BiSiF7 (P21) was studied in r2SCAN, where its rate of change of the band gap with pressure equals -29.8 meV/GPa, its calculated band gap volume deformation potential equals 1.35 eV and its incompressibility K equals 45.4 GPa.
the silver hafnium sulfide Ag2HfS3 (Cmce) was studied in r2SCAN, where its rate of change of the band gap with pressure equals -11.4 meV/GPa, its calculated band gap volume deformation potential equals 0.87 eV, its calculated hydrostatic deformation potential of the lowest direct gap (dE/d ln V) equals 0.20 eV and its incompressibility K equals 76.3 GPa.
In the lab, Cu2ZnSnS4 (ordered kesterite, I-4) shows a bulk modulus of 74 GPa (300 K, high-pressure powder XRD). Within r2SCAN, Cu2ZnSnS4 (P-42m) is found to have a rate of change of the band gap with pressure of 25.7 meV/GPa, a calculated band gap volume deformation potential of -2.00 eV, a calculated hydrostatic deformation potential of the lowest direct gap (dE/d ln V) of -2.52 eV and an incompressibility K of 77.7 GPa.
Within r²SCAN+rVV10, (H3O)Nd(SO4)2 (P2_1/c) (remark: 4f levels left out) is found to have a rate of change of the band gap with pressure of 36.8 meV/GPa, a calculated band gap volume deformation potential of -1.85 eV, a calculated hydrostatic deformation potential of the lowest direct gap (dE/d ln V) of -2.03 eV and an incompressibility K of 50.2 GPa.
Within r²SCAN+rVV10, C19H12CoN4O4 (Cc) is found to have a rate of change of the band gap with pressure of 2.6 meV/GPa, a calculated band gap volume deformation potential of -0.04 eV, a calculated hydrostatic deformation potential of the lowest direct gap (dE/d ln V) of -0.03 eV, a slope of ln(magnetic moment) vs. ln(volume) of 0.04 and an incompressibility K of 15.3 GPa.
Within r2SCAN, lanthanum dititanate pyrochlore is found to have a rate of change of the band gap with pressure of 14.6 meV/GPa, a calculated band gap volume deformation potential of -2.77 eV, a calculated hydrostatic deformation potential of the lowest direct gap (dE/d ln V) of -2.77 eV and an incompressibility K of 189 GPa.
the hafnium zirconium nitride HfZr2N4 (Cmcm) was studied in r2SCAN, where its rate of change of the band gap with pressure equals -10.8 meV/GPa, its calculated band gap volume deformation potential equals 2.55 eV, its calculated hydrostatic deformation potential of the lowest direct gap (dE/d ln V) equals 2.95 eV and its incompressibility K equals 236 GPa.
Cs2SiF6 (cesium hexafluorosilicate) (Fm-3m) was studied in r2SCAN, where its rate of change of the band gap with pressure equals 263 meV/GPa, its calculated band gap volume deformation potential equals -5.24 eV, its calculated hydrostatic deformation potential of the lowest direct gap (dE/d ln V) equals -5.24 eV and its incompressibility K equals 19.9 GPa.